DFT results

Crystal	Space group	Method	V/N [Å3/atom]	experiment
Pd2 Rh7 Y3	R-3m	DFT (r2SCAN)	17	-
Ca3 Pt4 Y2	P2$_1$/c	DFT (r2SCAN)	23	-
Al1 P4 Sr4	P4$_2$/nmc	r²SCAN+rVV10	27	-
Na1 O6 P1 W1	P2$_1$/c	DFT (r2SCAN)	13	volume 12.79 Å³/atom (diffraction)
F6 Mg1 Na1 Sc1	P-31c	DFT (r2SCAN)	13	-
Tl5PuTe4	C2/m	r²SCAN+rVV10	35	-
Al1 Mg2 Pd2	C2/c	DFT (r2SCAN)	17	-
Ca2 Ge1 Pt4 Zn3	P-4m2	DFT (r2SCAN)	19	-
Cu1 Se3 Sn1 Y1	P2$_1$/m	r²SCAN+rVV10	24	-
K3PuI6	P21/c	r²SCAN+U	46	-
Ca2 Pd3 Si4 Zn1	P-4m2	DFT (r2SCAN)	17	-
Cl10 K4 O1 Re2	I4/mmm	r²SCAN+rVV10	25	-